Calculated properties

Q: What does PET-OMat-S (machine-learned potential) give for GaYN2 (P-6m2)?
A: The compression modulus is 127 GPa.

Task: estimate the PBEsol result for GeSiO4 (P63).
Answer: orientationally averaged effective hole mass (harmonic average) 2.130 m₀

Q: What does PBEsol give for wurtzite ZnTe?
A: The calculated energy band gap is 1.29 eV.
In experiments on ZnTe (P63mc), the band gap is 2.3 eV (nanostructure, micro-photoluminescence of single nanowires at room temperature).

Task: estimate the PBEsol result for AlCu (P4/mmm).
Answer: cell volume per atom 13.0 Å³ per atom
In experiments on AlCu (C2/m), the volume is 14.03 Å³/atom (diffraction).

Q: What does revPBE give for Au3NiSn4 (P-3m1)?
A: The cell volume per atom is 22.7 Å³ per atom.

Q: What does PBE give for L10 PdZn (P4/mmm) (+2% uniaxial strain along [100])?
A: The DOS near EF (about ±0.2 eV) is 0.261 states/eV per atom, the mean Fermi velocity ⟨vF⟩ is 9.303 10⁵ m/s, the strain energy is 2.437 meV per atom and the longitudinal stress in uniaxial tension (+) or compression (−) is 2.232 GPa.

Task: estimate the HSE06@PBE result for GaAl2As3 (I-4m2) (+1% biaxial strain in the (001) plane).
Answer: calculated direct gap Eg,dir 1.641 eV

Q: What does PBEsol give for wurtzite GaAs (P63mc) (-2.4% uniaxial strain along [1-100], other dimensions held)?
A: The average nearest-neighbour interatomic distance is 2.431 angstrom, the shortest As–neighbor distance in the first coordination shell is 2.431 angstrom and the maximum distance from As to its first-shell neighbors is 2.459 angstrom.

Task: estimate the PBEsol result for In3Ga2P2As3 (R3m) (at 3 GPa) (remark: doubtful: the gap is so narrow that the bands may be crossed or inverted).
Answer: calculated direct gap Eg,dir 0.062 eV

Task: estimate the PBEsol+D3(BJ) result for CdO (P4/nmm).
Answer: cell volume per atom 12.5 Å³ per atom
Experiment gives CdO (Fm-3m) a volume of 12.94 Å³/atom (diffraction).

Q: What does LDA give for TaVO5 (Pmm2) (+3% shear strain between [010] and [001])?
A: The calculated energy band gap is 0.81 eV.

Task: estimate the PBEsol result for AgAlAs2P2 (C2) (at 1 GPa).
Answer: lowest optical-branch frequency at the BZ center (negative for an imaginary mode) 41.40 cm⁻¹

Q: What does r2SCAN+D3(BJ) give for ZrTiCl8 (P2) (+1% biaxial strain in the (001) plane) (remark: doubtful)?
A: The orientationally averaged effective hole mass (harmonic average) is 1.935 m₀.

Task: estimate the PBE result for SrCaTi2O6 (P4/mmm).
Answer: cell volume per atom 12.0 Å³ per atom

Q: What does LDA give for ZrHfO4 (P-4m2) (at 3 GPa)?
A: The electron effective mass m* is 0.81 m₀.

Q: What does PBEsol give for NaSn3 (Pm-3m) (+2.4% uniaxial strain along [001], other dimensions held)?
A: The lowest optical-branch frequency at the BZ center (negative for an imaginary mode) is 21.56 cm⁻¹.